* Sn2S3Se, two-dimensional structure: DFT (PBE) (remark: doubtful: the cells may differ in a second way, such as a distortion that only some of them made, so their differences needn't come from the stated change) computed band gap 1.10 eV
* Sr2ZrTiO6 [I4/m, No. 87], +1.8% shear strain between [100] and [001]: DFT (PBEsol) computed band gap 2.64 eV
* Sn2Ge3S2Te3 [Cm], -0.8% uniaxial strain along [010]: DFT (PBEsol) energy relative to the unstrained cell 0.378 meV/atom, uniaxial stress, positive in tension -0.551 GPa
* B3N2P [Cm], +2.4% uniaxial strain along [010], other dimensions held: MACE-MPA-0+D3(BJ) (machine-learned potential) (remark: doubtful: it relaxed to a cell whose proportions differ from the given one's by over 8%) energy relative to the unstrained cell 4.657 meV/atom, uniaxial stress, positive in tension 8.081 GPa
* elemental sulfur [P3121, No. 152]: PBE+SOC lowest optical phonon at the zone centre (negative if imaginary) 46.78 cm⁻¹
* zirconium diphosphide [P6/mmm, No. 191]: DFT (PBE) (remark: doubtful: it includes the strain energy of another functional's geometry) formation energy -0.37 eV/atom
* Li4Mg2SiSn [Cmm2, No. 35], -1% uniaxial strain along [001]: DFT (PBEsol) longest distance from Si to its first shell of neighbours 3.427 Å, mean transverse strain 0.332 %
* Ti2BiAlO6 [P4/mmm, No. 123], at 5 GPa: DFT (r2SCAN) density of states within about 0.2 eV of the Fermi level 0.065 states/eV per atom
* GaAlSb2 [P3m1, No. 156]: PET-OMAD-S (machine-learned potential) (remark: without LO-TO splitting) highest zone-center phonon frequency 324 cm-1
* TaNbC2 [P-6, No. 174]: DFT (LDA) lattice constant a 5.229 Å, lattice constant c 5.966 Å, density 10.50 g/cm³, mean distance to the nearest neighbour 2.142 Å, shortest distance from Nb to its first shell of neighbours 2.168 Å, longest distance from Nb to its first shell of neighbours 2.189 Å
* TiSSe, sheet, on the lattice of SnSSe: DFT (PBE) (remark: doubtful) electron affinity 5.35 eV
* Mn3ReO6 [P-1, No. 2]: DFT (r2SCAN) largest spin moment on one atom 4.470 μB; vs measured: Mn3ReO6 (P21/c): ordered moment 4.5 μB (for Mn, 10 K, powder neutron diffraction)
* Ga4Al2P5As [Pmm2]: GFN1-xTB (tight binding) volume 22.2 Å³/atom
* MoSi2C3 [P3m1, No. 156], +1% biaxial strain in the (0001) plane: DFT (PBEsol) lattice constant a 3.118 Å, lattice constant c 16.09 Å, density 4.612 g/cm³, mean distance to the nearest neighbour 1.921 Å, shortest distance from Si to its first shell of neighbours 1.881 Å, longest distance from Si to its first shell of neighbours 1.953 Å
* CV2 [P-3m1, No. 164], +0.75% biaxial strain in the (0001) plane: DFT (r2SCAN) (remark: without LO-TO splitting) highest zone-center phonon frequency 673 cm-1
* rock-salt niobium(IV) carbide [Fm-3m, No. 225]: DFT (PBE) (remark: without LO-TO splitting) highest zone-center phonon frequency 517 cm-1; vs measured: zone-centre TO phonon 17 THz (zone-centre optical mode, TO and LO not distinguished)